Calculated properties

Q: What does r²SCAN+D4 give for Lu(OH)3 (Pm, #6)?
A: The net magnetization is 0.00 Bohr magnetons per atom.

Q: What does r²SCAN give for Ti4N (C2/m)?
A: The net magnetization is 0.00 Bohr magnetons per atom.

Q: What does r²SCAN give for Zr2FeNi3 (R-3m, #166)?
A: The crystal density is 8.08 g/cc, the formation energy ΔEcp relative to the most competing phases is 82 meV per atom, the energy of cohesion is 5.30 eV atom⁻¹ and the D(EF) is 0.94 per eV per atom.

Q: What does HSE06 with spin-orbit coupling give for Cu2PtCl6 (R-3, #148)?
A: The calculated Eg is 1.95 eV.

Q: What does r²SCAN give for KTiNi5As2 (P4/mmm, #123)?
A: The crystal density is 6.19 g/cc, the energy of cohesion is 4.31 eV atom⁻¹ and the D(EF) is 0.299 per eV per atom.

Q: What does r²SCAN give for KNaTiO3 (C2/c, #15)?
A: The crystal density is 3.07 g/cc, the formation energy ΔEcp relative to the most competing phases is -21 meV per atom and the energy of cohesion is 5.20 eV atom⁻¹.

Q: What does r²SCAN give for Pd3SeS3Cl2 (Cm, #8)?
A: The crystal density is 4.71 g/cc, the formation energy ΔEcp relative to the most competing phases is 27 meV per atom and the energy of cohesion is 3.36 eV atom⁻¹.

Q: What does r²SCAN give for Sr8Rh5 (Pm-3m, #221)?
A: The crystal density is 5.29 g/cc, the formation energy ΔEcp relative to the most competing phases is 113 meV per atom, the energy of cohesion is 3.30 eV atom⁻¹ and the D(EF) is 0.84 per eV per atom.

Q: What does r²SCAN+D4 give for PNH2Br3 (P1, #1)?
A: The formation energy ΔEcp relative to the most competing phases is 196 meV per atom.

Task: estimate the r²SCAN result for Fe3Ir4Si (P-3m1, #164).
Answer: formation enthalpy -0.25 eV atom⁻¹

Q: What does PBE give for SiC (Pmn21, #31)?
A: The crystal density is 3.11 g/cc, the formation energy ΔEcp relative to the most competing phases is 52 meV per atom and the energy of cohesion is 6.36 eV atom⁻¹.
Experiment gives SiC (6H + 15R) a density of 3.22 g/cm³ (ceramic, hot-pressed, Archimedes water immersion). Experiment gives SiC (phase not stated) a cohesive energy of 283 kcal/mol (heat of vaporization).

Task: estimate the HSE06 result for HfGeO4 (I41/a, #88).
Answer: calculated direct band gap 6.36 eV

Task: estimate the r²SCAN+rVV10 result for K3PbSb3 (Cm, #8).
Answer: average volume per atom 37.9 Å3/atom

Q: What does r²SCAN give for Sr2Th3Pa2O13 (R3m, #160)?
A: The net magnetization is 0.00 Bohr magnetons per atom.

Task: estimate the r²SCAN result for Na2BaSe2 (P-3m1, #164).
Answer: electronic part of the relative permittivity at the r²SCAN level 4.09

Q: What does PBE give for NpRhGe (Pnma, #62)?
A: The formation enthalpy is -0.49 eV atom⁻¹.

Task: estimate the HSE06 result for Ba2MgMoO6 (Fm-3m, #225).
Answer: calculated Eg 3.57 eV
When it is measured, the band gap is 2.7 eV (powder, diffuse reflectance).

Task: estimate the r²SCAN+rVV10 result for RbFeZnAs2 (P42/mmc).
Answer: net magnetization 0.00 Bohr magnetons per atom

Q: What does r²SCAN+D4 give for LiCl·H2O (Pmma, #51)?
A: The net magnetization is 0.00 Bohr magnetons per atom.

Q: What does r²SCAN give for SbNOF6 (R3)?
A: The average volume per atom is 14.0 Å3/atom.

Q: What does rev-vdW-DF2 give for PbGeBr6 (R-3, #148)?
A: The average volume per atom is 32.0 Å3/atom.

Task: estimate the r²SCAN+U result for Cs2Mn2V3O11 (Cm).
Answer: net magnetization 0.00 Bohr magnetons per atom

Task: estimate the r²SCAN+rVV10 result for Cs2RbBiCl6 (Fm-3m).
Answer: average volume per atom 37.5 Å3/atom

Q: What does vdW-DF-cx give for alpha-LaS2?
A: The average volume per atom is 22.4 Å3/atom.
In the lab, LaS2 (Pnma) shows a volume of 22.93 Å³/atom (diffraction).

Q: What does r²SCAN+D4 give for PCl6 (I4/m, #87)?
A: The formation enthalpy is -0.60 eV atom⁻¹.

Task: estimate the r²SCAN result for NaYF4 (I41/amd).
Answer: net magnetization 0.00 Bohr magnetons per atom

Q: What does HSE06 give for Ag3CuF6 (I4/m, #87)?
A: The calculated direct band gap is 1.92 eV and the crystal density is 5.86 g/cc.

Q: What does r²SCAN give for KScW2O8 (C2/m, #12)?
A: The average volume per atom is 12.3 Å3/atom.

Q: What does r²SCAN+rVV10 give for Tl2ThCl6 (I4/mmm, #139)?
A: The average volume per atom is 34.0 Å3/atom.

Task: estimate the r²SCAN+rVV10 result for NaAuS (Fddd, #70).
Answer: K0 42 GPa

Q: What does r²SCAN+U give for CoFeF6 (P21/c)?
A: The calculated Eg is 2.51 eV.

Task: estimate the r²SCAN+U result for Na2FePtO4(OH) (C2/m, #12) (remark: the magnetic order is undecided).
Answer: net magnetization 0.50 Bohr magnetons per atom